DFT results

compound	space group	case	theory	remark	result	expt.
RbNaS	P4/nmm	+1% uniaxial strain along [001]	DFT (LDA)	-	strain-induced change in total energy 0.205 meV/atom; σ_uniaxial (tensile > 0) 0.250 GPa	-
BaMnSnSb	Cmcm	-	rMS-RPBEl	doubtful: it includes the strain energy of another functional's geometry	formation energy from the elements -0.48 eV atom⁻¹	-
Ag₅AuCu₂	I4/mmm	-	MACE-MPA-0 (machine-learned potential)	-	average volume per atom 16.6 Å3/atom	-
CdBe₂S₂Se	Imm2	-0.8% uniaxial strain along [100]	hybrid DFT (HSE06)	-	theoretical lowest direct bandgap 2.554 eV	-
Sr₂AlNbO₆	Fm-3m	-	DFT-PBEsol	without LO-TO splitting	highest-frequency Γ mode without LO–TO splitting 839 cm⁻¹	-
Sc2GaAlN4	I-4	+0.8% biaxial strain in the (001) plane	hybrid DFT (HSE06)	-	theoretical lowest direct bandgap 4.206 eV	-
Cs₂H₂FCl₃	Fmm2	+2.4% uniaxial strain along [100]	DFT (r2SCAN)	without LO-TO splitting	highest-frequency Γ mode without LO–TO splitting 2835 cm⁻¹	-
YCd	R-3m	-	DFT (r2SCAN)	-	average volume per atom 26.1 Å3/atom	YCd (Pm-3m): volume = 25.72 Å³/atom (diffraction)